Relaxed structures from a DFT study of interstitial Cl in GeSe2 (I-42d)

They can include metastable forms and reference structures, such as a clean host or a free molecule. Learned potentials proposed many of the starting structures, and made any amorphous part.

A periodic cell (1 Cl, 32 Ge and 64 Se atoms, charge -3), relaxed in r2SCAN+rVV10:
97
Lattice="0 -11.5864 -9.6418 -11.5864 0 -9.6418 11.5864 0 -9.6418" pbc="T T T"
Ge 0.035 -11.563 -28.872
Ge -0.043 -8.719 -26.377
Se -1.438 -10.08 -25.142
Ge -2.864 -8.755 -23.494
Se -4.691 -10.695 -23.104
Se 1.49 -9.998 -22.889
Ge 2.903 -11.483 -21.708
Cl -0.763 -7.589 -20.998
Se -1.794 -10.261 -20.781
Se -4.22 -7.229 -20.757
Se -7.283 -10.205 -20.386
Se 4.356 -10.094 -20.442
Se -1.423 -4.275 -20.395
Se 2.101 -6.999 -20.048
Ge -0.179 -11.445 -19.519
Ge -0.054 -5.984 -19.466
Ge 5.831 -11.53 -19.249
Ge 5.825 -5.785 -19.176
Se 1.282 -10.015 -18.29
Se -7.148 -7.253 -18.186
Se -4.35 -4.396 -18.224
Se -4.353 -10.161 -18.118
Se -10.151 -10.061 -18.064
Se 1.362 -4.351 -18.116
Se 4.447 -7.316 -18.004
Se -1.433 -1.369 -18.016
Se 7.263 -10.2 -17.947
Se -1.477 -7.062 -17.829
Ge -5.76 -8.694 -16.913
Ge -0.07 -8.659 -16.892
Ge 0.005 -2.91 -16.902
Ge 5.786 -2.899 -16.769
Ge 5.878 -8.71 -16.685
Se 4.2 -10.192 -15.806
Se -1.494 -4.37 -15.771
Se -4.316 -7.251 -15.706
Se 1.436 -7.3 -15.657
Se -10.06 -7.202 -15.745
Se -7.307 -4.353 -15.741
Se -4.427 -1.568 -15.744
Se -1.434 -10.141 -15.636
Se -7.215 -10.045 -15.622
Se 4.328 -4.322 -15.562
Se 1.329 -1.443 -15.555
Se 7.314 -7.406 -15.428
Ge 2.884 -8.755 -14.485
Ge -2.877 -8.676 -14.463
Ge -2.952 -3 -14.544
Ge -8.64 -8.549 -14.437
Ge 2.841 -2.865 -14.431
Se 9.93 -6.394 -14.057
Se 4.319 -7.295 -13.278
Se -7.15 -7.122 -13.269
Se -4.379 -4.436 -13.305
Se -7.215 -1.426 -13.304
Se -4.306 -10.085 -13.215
Se 1.469 -10.14 -13.18
Se -1.464 -7.225 -13.237
Se -10.098 -4.355 -13.249
Se 1.428 -4.352 -13.234
Se -1.612 -1.611 -13.225
Se 4.301 -1.413 -13.239
Se 7.226 -4.035 -13.132
Ge 8.797 -5.587 -12.202
Ge 2.862 -5.849 -12.083
Ge -3.244 -0.276 -12.125
Ge -2.85 -11.535 -12.022
Ge -2.924 -5.8 -12.022
Ge -8.508 -5.616 -12
Ge -8.673 -0.041 -12.028
Se 4.36 -4.425 -10.929
Se -6.959 -4.215 -10.864
Se 7.234 -1.373 -10.873
Se 1.386 -1.313 -10.937
Se -1.416 -10.11 -10.795
Se 1.415 -7.223 -10.796
Se -1.473 -4.352 -10.834
Se -10.143 -1.455 -10.819
Se -4.308 -7.233 -10.744
Se -4.454 -1.665 -10.624
Ge 5.894 -5.888 -9.844
Ge -0.018 -5.76 -9.575
Ge -5.838 -0.083 -9.569
Se 4.364 -1.487 -8.554
Se -1.475 -1.296 -8.564
Se 1.421 -4.203 -8.522
Se -1.425 -7.182 -8.307
Se -7.278 -1.439 -8.262
Se -4.338 -4.406 -8.226
Ge 5.766 -2.994 -7.352
Ge 0.005 -2.664 -7.325
Se -4.319 -1.392 -6.059
Se 1.564 -1.337 -6.093
Se -1.328 -4.162 -6.042
Ge 2.888 -2.867 -4.85
Ge -2.874 -2.8 -4.813
Se -1.411 -1.342 -3.639

A periodic cell (1 Cl, 16 Ge and 32 Se atoms, charge -2, atomic moments summing to 0.6 μB), relaxed in r2SCAN+rVV10 with forces of up to 0.12 eV/Å left:
49
Lattice="-11.5864 0 0 0 -11.5864 0 -5.7932 -5.7932 9.6418" pbc="T T T"
Ge -5.714 -5.708 0.007
Ge -0.054 -0.114 0.016
Ge -11.462 -6.083 0.256
Se -4.296 -10.068 1.106
Se -4.251 -4.209 1.125
Se -7.088 -1.306 1.053
Se -10.276 -10.176 1.218
Se -7.124 -7.163 1.242
Se -1.523 -7.44 1.267
Se -10.144 -4.524 1.423
Se -1.39 -1.473 1.4
Ge -5.644 -2.681 2.301
Ge -5.742 -8.708 2.423
Ge -11.797 -8.938 2.521
Ge -11.471 -2.874 2.705
Se -7.162 -4.055 3.45
Se -7.287 -10.21 3.465
Se -9.833 -12.71 3.574
Se -10.358 -7.458 3.613
Se -4.246 -12.939 3.65
Se -4.281 -7.287 3.654
Se -13.174 -4.426 3.666
Se -13.2 -10.343 3.798
Ge -8.642 -8.692 4.692
Ge -8.563 -14.23 4.808
Ge -2.939 -2.951 4.849
Ge -14.542 -8.752 4.941
Se -7.554 -6.596 4.919
Se -9.95 -4.08 6.028
Se -13.096 -13.07 6.072
Se -7.052 -12.953 6.135
Se -13.097 -7.279 6.106
Se -4.429 -4.361 6.057
Se -4.408 -10.155 6.201
Se -9.893 -10.016 6.218
Ge -8.492 -5.883 7.032
Ge -14.514 -11.639 7.337
Ge -14.51 -5.746 7.269
Ge -8.525 -11.588 7.361
Cl -7.335 -7.801 7.723
Se -10.342 -7.032 8.098
Se -7.188 -16.01 8.386
Se -13.154 -15.757 8.422
Se -10.151 -12.989 8.401
Se -13.046 -10.135 8.456
Se -15.792 -13.209 8.562
Se -15.783 -7.235 8.567
Se -7.082 -10.392 8.792
Ge -11.56 -17.171 9.45

A periodic cell (1 Cl, 32 Ge and 64 Se atoms, charge -2, atomic moments summing to 0.6 μB), relaxed in r2SCAN+rVV10:
97
Lattice="0 -11.5864 -9.6418 -11.5864 0 -9.6418 11.5864 0 -9.6418" pbc="T T T"
Se -1.576 -10.196 -25.283
Se -4.374 -10.099 -22.827
Se 1.514 -10.092 -22.777
Se -1.502 -7.277 -22.798
Ge -8.651 -11.532 -21.649
Ge -2.901 -11.509 -21.62
Cl 4.057 -7.747 -21.029
Se 1.149 -7.048 -20.621
Se 4.505 -10.408 -20.471
Se -7.265 -10.094 -20.369
Se -1.412 -10.105 -20.445
Se -4.392 -7.217 -20.379
Se -1.689 -4.239 -20.442
Ge -0.153 -5.638 -19.32
Ge -5.8 -11.563 -19.228
Ge -5.805 -5.746 -19.175
Se -10.244 -10.146 -18.081
Se 7.261 -10.113 -18.145
Se 1.452 -10.047 -18.147
Se 1.387 -4.289 -18.12
Se -1.443 -1.442 -18.081
Se -4.353 -10.141 -18.002
Se -7.242 -7.197 -17.972
Se -1.465 -7.141 -18.005
Se -4.34 -4.311 -17.981
Se 4.382 -7.104 -17.86
Ge 11.394 -8.758 -16.917
Ge 5.803 -8.707 -16.865
Ge 0.029 -8.619 -16.901
Ge 5.744 -2.931 -16.914
Ge -5.807 -8.697 -16.815
Ge 0.011 -2.849 -16.849
Ge -5.708 -2.804 -16.747
Se -7.288 -10.161 -15.693
Se 4.319 -10.151 -15.685
Se -1.379 -10.087 -15.67
Se -10.333 -7.359 -15.736
Se 1.484 -7.224 -15.653
Se 7.28 -7.247 -15.698
Se 4.257 -4.367 -15.743
Se -4.331 -7.27 -15.624
Se -1.419 -4.271 -15.606
Se -7.213 -4.179 -15.589
Se 1.443 -1.428 -15.613
Se -4.204 -1.349 -15.641
Ge -8.754 -8.685 -14.541
Ge 2.934 -8.675 -14.453
Ge 8.6 -3.065 -14.524
Ge 2.897 -2.915 -14.468
Ge -2.855 -8.692 -14.445
Ge 8.655 -8.676 -14.426
Ge -2.841 -2.818 -14.386
Se -7.615 -6.639 -14.206
Se -4.3 -10.173 -13.281
Se 4.369 -7.209 -13.252
Se 4.333 -1.481 -13.267
Se 1.497 -10.058 -13.183
Se -1.448 -7.212 -13.235
Se 7.128 -4.385 -13.208
Se -4.292 -4.293 -13.237
Se 1.479 -4.343 -13.215
Se -10.147 -4.122 -13.19
Se -7.18 -1.371 -13.158
Se -1.432 -1.38 -13.145
Ge -8.658 -5.842 -12.138
Ge 2.918 -5.797 -12.005
Ge 8.604 -5.802 -12.021
Ge -2.856 -5.736 -12.009
Ge 2.899 -0.084 -12.008
Se -1.446 -10.226 -10.953
Se -4.335 -7.176 -10.885
Se -7.297 -4.334 -10.886
Se 7.413 -1.588 -10.877
Se -10.129 -1.432 -10.892
Se 1.446 -7.22 -10.832
Se -1.394 -4.32 -10.806
Se 4.321 -4.338 -10.764
Se 1.427 -1.467 -10.777
Se -4.332 -1.39 -10.793
Ge -5.857 -5.781 -9.688
Ge 0.022 -5.779 -9.561
Ge 5.975 -0.179 -9.642
Ge -0.017 -0.007 -9.567
Se -1.532 -7.308 -8.598
Se -4.396 -4.32 -8.514
Se -7.266 -1.448 -8.454
Se -1.404 -1.437 -8.352
Se 4.462 -1.44 -8.39
Se 1.407 -4.365 -8.318
Ge 0 -2.888 -6.953
Se -1.735 -4.547 -6.15
Se 1.728 -1.237 -6.146
Se -4.444 -1.535 -5.987
Ge 2.876 -2.718 -4.757
Se -1.471 -1.55 -3.806
Ge -2.849 -0.107 -2.527
Ge 0 -0.03 -0.045

A periodic cell (1 Cl, 16 Ge and 32 Se atoms, charge -2, net moment 1 μB), relaxed in HSE06:
49
Lattice="-11.5864 0 0 0 -11.5864 0 -5.7932 -5.7932 9.6418" pbc="T T T"
Ge -5.912 -6.024 0.101
Ge -11.551 -5.838 0.124
Se -1.185 -1.369 1.038
Se -4.627 -10.313 1.142
Se -10.055 -10.146 1.188
Se -4.505 -4.46 1.209
Se -10.045 -4.355 1.212
Se -7.368 -7.392 1.321
Se -7.313 -1.475 1.323
Se -1.38 -7.275 1.359
Ge -11.4 -2.762 2.333
Ge -5.836 -2.918 2.414
Ge -5.931 -8.907 2.471
Ge -11.583 -8.842 2.485
Se -4.29 -13.014 3.393
Se -12.979 -4.171 3.388
Se -13.048 -10.215 3.643
Se -4.445 -7.514 3.611
Se -10.032 -13.005 3.708
Se -7.402 -10.302 3.72
Se -10.145 -7.399 3.704
Se -7.19 -4.327 3.747
Ge -2.883 -2.825 4.679
Ge -8.668 -14.501 4.922
Ge -14.491 -8.759 5.024
Ge -8.719 -8.796 4.952
Se -13.442 -6.469 4.988
Se -13.063 -13.06 5.99
Se -4.489 -10.476 6.039
Se -7.223 -7.293 6.005
Se -4.334 -4.04 6.041
Se -10.085 -4.433 6.063
Se -7.29 -13.04 6.169
Se -10.155 -10.158 6.262
Ge -14.378 -5.63 6.958
Ge -14.622 -11.805 7.258
Ge -8.547 -5.783 7.267
Ge -8.735 -11.637 7.424
Cl -12.434 -7.61 7.678
Se -7.02 -15.842 8.241
Se -15.79 -7.133 8.172
Se -12.972 -15.946 8.379
Se -13.125 -10.443 8.478
Se -16.026 -13.182 8.579
Se -10.102 -13.159 8.608
Se -7.267 -10.212 8.615
Se -9.577 -7.113 8.883
Ge -11.725 -6.099 9.388
Ge -17.181 -5.712 9.44

A periodic cell (1 Cl, 16 Ge and 32 Se atoms, charge -3), relaxed in HSE06:
49
Lattice="-11.5864 0 0 0 -11.5864 0 -5.7932 -5.7932 9.6418" pbc="T T T"
Ge -0.105 -0.16 0.048
Ge -11.404 -6.013 0.259
Se -4.296 -4.241 1.048
Se -7.054 -1.343 0.981
Se -10.312 -10.179 1.176
Se -4.337 -10.025 1.207
Se -1.455 -7.43 1.185
Se -7.127 -7.166 1.259
Se -10.172 -4.494 1.514
Se -1.369 -1.469 1.514
Ge -5.66 -2.734 2.263
Ge -11.785 -8.919 2.489
Ge -5.804 -8.692 2.63
Ge -11.475 -2.869 2.947
Se -7.525 -10.408 3.384
Se -9.605 -12.541 3.476
Se -4.115 -7.138 3.541
Se -7.158 -4.056 3.484
Se -4.271 -13.02 3.635
Se -10.341 -7.507 3.641
Se -13.332 -4.546 3.553
Se -13.219 -10.244 3.794
Ge -8.684 -8.825 4.689
Ge -8.513 -14.143 4.775
Ge -2.973 -3.048 4.807
Ge -14.526 -8.62 4.922
Se -7.497 -6.775 4.918
Se -9.895 -4.076 5.917
Se -13.111 -13.125 5.962
Se -4.388 -10.121 6.094
Se -7.03 -12.98 6.223
Se -13.08 -7.25 6.202
Se -4.433 -4.335 6.153
Se -9.919 -10 6.327
Ge -8.462 -5.881 6.985
Ge -14.491 -11.625 7.204
Ge -14.513 -5.729 7.33
Ge -8.527 -11.603 7.383
Cl -7.388 -7.768 7.832
Se -10.372 -6.919 8.037
Se -7.177 -16.036 8.378
Se -10.139 -13.013 8.404
Se -13.007 -10.187 8.35
Se -13.188 -15.753 8.511
Se -15.763 -13.117 8.503
Se -15.791 -7.227 8.601
Se -7.088 -10.391 8.793
Ge -11.526 -17.107 9.502
Ge -11.549 -11.562 9.624

A periodic cell (1 Cl, 16 Ge and 32 Se atoms, charge -2, net moment 1 μB), relaxed in DD-RSH-CAM:
49
Lattice="-11.5864 0 0 0 -11.5864 0 -5.7932 -5.7932 9.6418" pbc="T T T"
Ge -5.911 -6.021 0.103
Ge -11.55 -5.838 0.129
Se -1.183 -1.361 1.047
Se -4.629 -10.321 1.138
Se -10.056 -10.145 1.192
Se -4.504 -4.456 1.204
Se -10.048 -4.349 1.208
Se -7.36 -7.394 1.317
Se -7.309 -1.468 1.326
Se -1.385 -7.271 1.354
Ge -11.402 -2.761 2.33
Ge -5.835 -2.918 2.405
Ge -5.928 -8.912 2.463
Ge -11.584 -8.833 2.476
Se -4.287 -13.031 3.393
Se -12.973 -4.163 3.392
Se -4.446 -7.526 3.608
Se -10.034 -13.016 3.709
Se -7.396 -10.294 3.722
Se -13.04 -10.197 3.651
Se -10.144 -7.411 3.71
Se -7.189 -4.309 3.749
Ge -2.877 -2.827 4.683
Ge -8.672 -14.501 4.929
Ge -14.494 -8.757 5.028
Ge -8.712 -8.797 4.958
Se -13.435 -6.479 4.996
Se -13.064 -13.058 5.993
Se -4.49 -10.482 6.031
Se -7.229 -7.293 6.015
Se -4.329 -4.044 6.039
Se -10.09 -4.43 6.064
Se -7.287 -13.039 6.162
Se -10.161 -10.153 6.255
Ge -14.377 -5.634 6.956
Ge -14.626 -11.805 7.254
Ge -8.551 -5.776 7.264
Ge -8.736 -11.634 7.404
Cl -12.447 -7.61 7.703
Se -7.021 -15.851 8.244
Se -15.788 -7.122 8.184
Se -12.976 -15.959 8.381
Se -13.129 -10.455 8.477
Se -16.026 -13.174 8.581
Se -10.103 -13.14 8.599
Se -7.269 -10.23 8.611
Se -9.577 -7.116 8.867
Ge -11.724 -6.108 9.38
Ge -17.182 -5.709 9.45

A periodic cell (16 Ge and 32 Se atoms), relaxed in DD-RSH-CAM with forces of up to 0.15 eV/Å left:
48
Lattice="-11.5864 0 0 0 -11.5864 0 -5.7932 -5.7932 9.6418" pbc="T T T"
Ge -0.025 -11.565 0.009
Ge -5.797 -5.773 0.011
Ge -11.598 -5.78 0.056
Se -10.192 -10.129 1.227
Se -4.399 -10.125 1.189
Se -7.219 -7.222 1.211
Se -1.444 -7.23 1.241
Se -4.381 -4.329 1.223
Se -7.218 -1.429 1.191
Se -1.435 -1.439 1.211
Se -10.168 -4.339 1.256
Ge -11.613 -8.686 2.439
Ge -5.818 -8.689 2.409
Ge -11.587 -2.869 2.427
Ge -5.796 -2.863 2.409
Se -10.141 -13.02 3.631
Se -4.343 -13.03 3.61
Se -13.046 -10.113 3.65
Se -7.253 -10.111 3.619
Se -10.157 -7.266 3.636
Se -4.369 -7.281 3.619
Se -7.236 -4.281 3.623
Se -13.016 -4.274 3.658
Ge -8.692 -14.452 4.827
Ge -2.915 -14.455 4.835
Ge -8.694 -8.681 4.828
Ge -2.929 -8.698 4.836
Se -7.27 -13.018 6.048
Se -10.112 -10.12 6.05
Se -13.1 -7.235 6.026
Se -7.274 -7.225 6.023
Se -10.111 -4.326 6.018
Se -4.347 -4.336 6.006
Se -13.094 -13.02 6.066
Se -4.353 -10.134 6.05
Ge -8.689 -11.568 7.25
Ge -14.51 -5.772 7.224
Ge -8.695 -5.772 7.222
Ge -14.509 -11.563 7.265
Se -13.053 -15.936 8.413
Se -7.26 -15.939 8.442
Se -13.037 -10.148 8.447
Se -15.948 -7.184 8.449
Se -10.154 -7.192 8.412
Se -15.94 -12.981 8.49
Se -10.134 -12.989 8.456
Se -7.237 -10.166 8.47
Ge -11.606 -17.36 9.614

A periodic cell (1 Cl, 16 Ge and 32 Se atoms, charge -3), relaxed in HSE06:
49
Lattice="-11.5864 0 0 0 -11.5864 0 -5.7932 -5.7932 9.6418" pbc="T T T"
Ge -0.081 -0.187 0.082
Ge -11.393 -6.001 0.308
Se -7.093 -1.316 0.984
Se -4.329 -10.035 1.113
Se -4.321 -4.218 1.06
Se -10.264 -10.21 1.2
Se -1.438 -7.451 1.215
Se -7.153 -7.153 1.234
Se -1.332 -1.52 1.52
Se -10.16 -4.518 1.579
Ge -5.691 -2.7 2.267
Ge -11.753 -8.95 2.494
Ge -5.777 -8.686 2.463
Ge -11.481 -2.899 3.062
Se -7.368 -10.267 3.388
Se -9.568 -12.511 3.527
Se -4.211 -7.223 3.545
Se -13.436 -4.573 3.515
Se -7.171 -4.02 3.502
Se -4.285 -13 3.629
Se -10.335 -7.505 3.647
Se -13.226 -10.295 3.752
Ge -8.632 -8.756 4.703
Ge -8.519 -14.102 4.818
Ge -3.012 -3.065 4.787
Ge -2.957 -8.696 4.894
Se -7.523 -6.674 4.922
Se -13.115 -13.152 5.938
Se -9.883 -4.042 5.991
Se -4.403 -10.162 6.092
Se -13.117 -7.259 6.121
Se -4.483 -4.337 6.148
Se -7 -12.987 6.28
Se -9.851 -9.989 6.31
Ge -8.452 -5.864 7.024
Ge -14.5 -11.667 7.192
Ge -14.553 -5.754 7.281
Ge -8.482 -11.581 7.415
Cl -7.355 -7.766 7.801
Se -10.358 -6.961 8.032
Se -13.043 -10.183 8.318
Se -7.157 -16.042 8.435
Se -13.183 -15.776 8.417
Se -10.156 -12.967 8.391
Se -15.773 -13.119 8.527
Se -15.774 -7.247 8.605
Se -7.098 -10.367 8.878
Ge -11.558 -17.144 9.442
Ge -11.564 -11.517 9.607

A periodic cell (1 Cl, 16 Ge and 32 Se atoms, charge -3), relaxed in DD-RSH-CAM:
49
Lattice="-11.5864 0 0 0 -11.5864 0 -5.7932 -5.7932 9.6418" pbc="T T T"
Ge -0.077 -0.193 0.077
Ge -11.401 -5.995 0.316
Se -7.093 -1.312 0.98
Se -4.335 -10.036 1.103
Se -4.326 -4.214 1.065
Se -10.272 -10.22 1.21
Se -1.436 -7.453 1.22
Se -7.143 -7.149 1.227
Se -1.322 -1.523 1.514
Se -10.165 -4.522 1.585
Ge -5.698 -2.696 2.263
Ge -5.771 -8.679 2.447
Ge -11.754 -8.951 2.496
Ge -11.485 -2.906 3.07
Se -7.347 -10.248 3.394
Se -9.562 -12.524 3.528
Se -13.448 -4.562 3.509
Se -7.17 -4.014 3.501
Se -4.287 -13.01 3.626
Se -10.335 -7.512 3.649
Se -4.22 -7.24 3.555
Se -13.226 -10.299 3.744
Ge -8.621 -8.742 4.701
Ge -8.515 -14.1 4.82
Ge -3.016 -3.065 4.792
Ge -2.957 -8.708 4.89
Se -7.528 -6.658 4.926
Se -13.116 -13.157 5.94
Se -9.878 -4.035 5.999
Se -4.391 -10.17 6.095
Se -13.136 -7.265 6.119
Se -4.486 -4.335 6.151
Se -7.003 -12.986 6.285
Se -9.832 -9.981 6.302
Ge -8.452 -5.861 7.027
Ge -14.5 -11.679 7.196
Ge -14.563 -5.758 7.278
Ge -8.473 -11.572 7.413
Cl -7.357 -7.756 7.797
Se -10.359 -6.956 8.024
Se -13.049 -10.193 8.317
Se -7.156 -16.049 8.44
Se -13.184 -15.791 8.41
Se -10.151 -12.948 8.387
Se -15.778 -13.111 8.54
Se -15.773 -7.253 8.603
Se -7.1 -10.363 8.882
Ge -11.56 -17.151 9.435
Ge -11.56 -11.507 9.604

A periodic cell (1 Cl, 16 Ge and 32 Se atoms, charge -2, atomic moments summing to 0.6 μB), relaxed in r2SCAN+rVV10:
49
Lattice="-11.5864 0 0 0 -11.5864 0 -5.7932 -5.7932 9.6418" pbc="T T T"
Ge -5.901 -6.034 0.092
Ge -11.548 -5.837 0.123
Se -4.596 -10.296 1.137
Se -1.201 -1.357 1.066
Se -10.034 -10.162 1.197
Se -4.494 -4.442 1.187
Se -10.025 -4.346 1.198
Se -7.376 -7.382 1.32
Se -7.329 -1.458 1.342
Se -1.395 -7.279 1.351
Ge -11.388 -2.756 2.338
Ge -5.847 -2.921 2.41
Ge -5.925 -8.902 2.467
Ge -11.577 -8.838 2.479
Se -4.289 -13.012 3.388
Se -12.981 -4.186 3.376
Se -4.434 -7.503 3.61
Se -10.034 -12.988 3.727
Se -7.399 -10.307 3.719
Se -13.032 -10.221 3.656
Se -10.142 -7.384 3.708
Se -7.204 -4.342 3.74
Ge -2.877 -2.828 4.676
Ge -8.671 -14.501 4.93
Ge -14.492 -8.765 5.031
Ge -8.713 -8.789 4.958
Se -13.406 -6.473 5.007
Se -13.047 -13.063 5.99
Se -4.513 -10.475 6.044
Se -7.203 -7.29 6.011
Se -10.114 -4.442 6.049
Se -4.355 -4.046 6.023
Se -7.264 -13.027 6.155
Se -10.177 -10.146 6.258
Ge -14.395 -5.624 6.968
Ge -14.635 -11.816 7.25
Ge -8.557 -5.781 7.26
Ge -8.733 -11.629 7.404
Cl -12.43 -7.617 7.691
Se -15.799 -7.146 8.194
Se -7.045 -15.825 8.256
Se -12.983 -15.94 8.399
Se -13.131 -10.455 8.474
Se -16.042 -13.202 8.57
Se -10.091 -13.175 8.586
Se -7.27 -10.2 8.612
Se -9.561 -7.151 8.865
Ge -11.716 -6.106 9.389
Ge -17.197 -5.708 9.453

A periodic cell (1 Cl, 16 Ge and 32 Se atoms, charge -3), relaxed in r2SCAN+rVV10 with forces of up to 0.12 eV/Å left:
49
Lattice="-11.5864 0 0 0 -11.5864 0 -5.7932 -5.7932 9.6418" pbc="T T T"
Ge -0.073 -0.182 0.078
Ge -11.38 -6.008 0.306
Se -7.097 -1.322 0.976
Se -4.323 -10.041 1.123
Se -4.307 -4.219 1.058
Se -10.255 -10.195 1.199
Se -1.444 -7.45 1.213
Se -7.15 -7.158 1.239
Se -1.345 -1.512 1.513
Se -10.143 -4.506 1.569
Ge -5.68 -2.694 2.268
Ge -11.756 -8.944 2.508
Ge -5.775 -8.695 2.495
Ge -11.485 -2.897 3.047
Se -7.386 -10.308 3.393
Se -9.585 -12.521 3.522
Se -4.2 -7.184 3.535
Se -13.417 -4.576 3.518
Se -7.174 -4.028 3.49
Se -4.284 -12.974 3.637
Se -13.23 -10.318 3.749
Se -10.331 -7.482 3.651
Ge -8.63 -8.758 4.7
Ge -8.521 -14.108 4.824
Ge -3.007 -3.059 4.786
Ge -2.96 -8.688 4.875
Se -7.494 -6.676 4.918
Se -13.1 -13.15 5.948
Se -9.911 -4.05 5.982
Se -4.417 -10.154 6.08
Se -13.114 -7.262 6.126
Se -4.486 -4.341 6.145
Se -6.994 -12.985 6.287
Se -9.868 -9.984 6.312
Ge -8.455 -5.873 7.022
Ge -14.505 -11.659 7.193
Ge -14.548 -5.753 7.296
Ge -8.493 -11.582 7.422
Cl -7.354 -7.771 7.799
Se -10.369 -6.976 8.038
Se -13.05 -10.161 8.319
Se -7.162 -16.033 8.437
Se -13.188 -15.746 8.424
Se -10.163 -12.994 8.39
Se -15.766 -13.144 8.52
Se -15.772 -7.272 8.604
Se -7.091 -10.367 8.884
Ge -11.56 -17.135 9.438
Ge -11.566 -11.518 9.601
